First-principles data

Calculations on Mg2Cd3Te5 in Imm2 with r²SCAN yield a calculated E_gap of 1.84 eV. In experiments on Cd0.6Mg0.4Te (alloy, F-43m), the band gap is 2.35 eV (film, 5 K).
With LDA, we obtain for the (101) surface of tetragonal U2BiN2 in No. 139 (7.4-Å-thick slab) a near-Fermi-level density of states (DOS, window half-width ≈ 0.2 eV) of 2.089 states/eV per atom, a spin polarisation near the Fermi level of 94.52 % and a maximum site-projected spin moment of 1.277 Bohr magnetons.
With GGA-PBEsol, we obtain for the (100) surface of tetragonal EuCo2P2 in No. 139 (7.6-Å-thick slab) a near-Fermi-level density of states (DOS, window half-width ≈ 0.2 eV) of 1.209 states/eV per atom, a spin polarisation near the Fermi level of 56.37 % and a maximum site-projected spin moment of 6.697 Bohr magnetons.
With GGA-PBEsol, we obtain for the (100) surface of RbLiZnO2 in I-4m2 (5.2 Å film) an ionization potential (IP) of 3.62 eV.